First-principles data

PBE run on WNbMo2 [P2/m], with the lattice vectors of TaNbMo2 finished: calculated bandgap energy = 0.00 eV
GW (G₀W₀@PBEsol) run on cubic strontium titanate, ε = +2% along [001], all other strain components zero finished: calculated bandgap energy = 3.17 eV [lab value: unstrained SrTiO3 (Pm-3m): band gap = 3.2 eV (powder, photoelectrochemical photocurrent spectrum)]
WC run on K5CuSb2 [R-3m] finished: calculated bandgap energy = 0.88 eV
PBEsol run on Li2SnN2 [P-3m1], under uniaxial strain of +1.5% in the [0001] direction finished: calculated bandgap energy = 1.98 eV